Crystal  Space group  Case  experiment  Functional  Remark  Result
SrLaAg2Sb2  P-3m1  -  -  PBEsol  -  electronic DOS in a window of about ±0.2 eV centered on the Fermi energy 0.384 states/eV per atom; Hill shear modulus 30.76 GPa; VRH Young's modulus 78.17 GPa; elastic stiffness c11 125.3 GPa; elastic stiffness c12 49.53 GPa; elastic stiffness c13 37.85 GPa
FePd2Cu  P4/mmm  -0.75% uniaxial strain parallel to [001]  -  optPBE-vdW  -  atomic volume 14.0 Å^3/atom
MgBi4O8  P-1  (001)-plane biaxial strain: +2%  -  HISS  -  calculated smallest direct gap 2.741 eV; strain energy Es 6.580 meV atom⁻¹; mean in-plane normal stress in the tension-positive convention 3.402 GPa
K2BaSnI6  R3  -1.6% uniaxial strain along [11-20]  -  r2SCAN  -  lowest optical phonon frequency at Γ (imaginary shown as negative) 27.58 cm⁻¹
ZrTiAg  I4mm  -2% uniaxial strain parallel to [100]  -  EAM (force field)  -  atomic volume 19.5 Å^3/atom
CaHe2HfF6  Fm-3m  -  -  DD-RSH-CAM  -  calculated smallest direct gap 15.43 eV
K4InI3Br2  C2/m  -  -  r2SCAN  doubtful  average electron effective mass 0.41 m₀
ordered NbSe0.75S0.25  P-6m2  at 15 GPa  -  PET-OMat-S (machine-learned potential)  -  atomic volume 16.1 Å^3/atom
fcc copper  -  under uniaxial strain of +2% in the [001] direction, other dimensions fixed  unstrained Cu (Fm-3m): plasma energy 9.3 eV (bulk), plasma energy 8.8 eV (Drude fit to optical data)  r2SCAN  -  electronic DOS in a window of about ±0.2 eV centered on the Fermi energy 0.288 states/eV per atom; mean Fermi velocity ⟨vF⟩ 11.35 10⁵ m/s; direction-averaged Drude plasma frequency 9.188 eV; intraband plasma frequency ωp (E ∥ ab) 9.186 eV; unscreened plasma frequency along c 9.192 eV; orientation-averaged ρλ product 6.653 10⁻¹⁶ Ω m²
TaNi2Al3  P4/mmm  -  -  PBEsol  without LO-TO splitting  maximum zone-center phonon frequency (no LO-TO splitting) 358 cm⁻¹
SnGe2SeS2  Cm  -  -  PBEsol  -  a-axis length 6.910 Å; unit-cell parameter b 3.906 Å; cell parameter along the c axis 9.611 Å; density ρ 5.212 g/cm^3; mean NN distance 2.603 Å; avg. distance from S to its 3 NNs 2.613 Å
Tl2Ga2AlAs5  I-4m2  -  -  PET-OMAD-S (machine-learned potential)  -  Hill shear modulus 25.72 GPa; VRH Young's modulus 66.95 GPa; elastic stiffness c11 96.55 GPa; elastic stiffness c12 27.82 GPa; elastic stiffness c13 44.64 GPa; elastic stiffness c33 78.74 GPa
ZrNi2Cu  I4/mmm  -  -  MACE-MPA-0 (machine-learned potential)  -  atomic volume 13.8 Å^3/atom
Ta2CrFe  Fm-3m  (001)-plane biaxial strain: +3%  -  r2SCAN  without LO-TO splitting  maximum zone-center phonon frequency (no LO-TO splitting) 305 cm⁻¹
TlCdInI3Br3  P1  -  -  r2SCAN  -  reciprocal of the direction-averaged inverse hole effective mass 1.060 m₀; highest Gamma-point phonon wavenumber of the calculated cell 163.4 cm⁻¹; energy of mixing ΔE_mix (reference states: TlCdInBr6 and TlCdInI6, both in space group P312) -0.168 meV atom⁻¹
Mn2B (dimanganese boride)  I4/mcm  at 8 GPa  -  r2SCAN  -  lowest optical phonon frequency at Γ (imaginary shown as negative) 240.2 cm⁻¹
ZnHfN2  I-42d  -  -  PBEsol  -  atomic volume 13.3 Å^3/atom
Mg3STe2  Imm2  -  -  MS1  -  formation energy from the elements -1.13 eV/atom
RbKTe5  Cm  -  -  PET-OMat-S (machine-learned potential)  -  Hill shear modulus 6.62 GPa; VRH Young's modulus 16.79 GPa; ν_VRH 0.267; isotropic aggregate VP 2.154 km s⁻¹; isotropic aggregate VS 1.214 km s⁻¹; Debye temperature (elastic) 117.3 K
Zr2CrAu  Fm-3m  -  -  r2SCAN  doubtful: a missing or small moment may come from starting with too little spin, or none  lowest optical phonon frequency at Γ (imaginary shown as negative) 132.4 cm⁻¹
Li2AcAlTe3S  Cm  -  -  r2SCAN  -  direction-averaged optical dielectric constant 6.411; mean long-wavelength refractive index 2.532
ordered Hg0.5Zn0.5Te  Pmc21  -  -  MN15-L  -  calculated energy gap 0.57 eV
CdTiTeO6  P312  -  -  LDA  -  calculated energy gap 1.98 eV
RhNi3Zn4  P4/mmm  -  -  r2SCAN  -  lowest optical phonon frequency at Γ (imaginary shown as negative) 77.27 cm⁻¹
MgCd2STe2  C2  -  -  PBEsol  -  calculated smallest direct gap 0.358 eV
Bi2O2S (bismuth oxysulphide)  P-3m1  (0001)-plane biaxial strain: +1%  -  PBEsol  -  strain energy Es 1.578 meV atom⁻¹; mean in-plane normal stress in the tension-positive convention 1.425 GPa
SrLaIr2P2  P-3m1  -  -  PET-MAD-S 1.6 (machine-learned potential)  -  lowest optical phonon frequency at Γ (imaginary shown as negative) 51.78 cm⁻¹
Ag3PdCu2Sn2  Amm2  -  -  TM  -  electronic DOS in a window of about ±0.2 eV centered on the Fermi energy 0.335 states/eV per atom
KGeP  P3m1  -  -  LDA (VWN)  doubtful  average electron effective mass 0.12 m₀
ordered Ga0.2Al0.8N  I4/m  at 8 GPa  -  r2SCAN  without LO-TO splitting  maximum zone-center phonon frequency (no LO-TO splitting) 745 cm⁻¹
HfRhIrSn  F-43m  -  -  RPA@r2SCAN  doubtful: it includes the strain energy of another functional's geometry  formation energy from the elements -0.73 eV/atom
AlNbO4 (aluminium niobate)  I41md  -  -  HSE06  -  calculated smallest direct gap 3.664 eV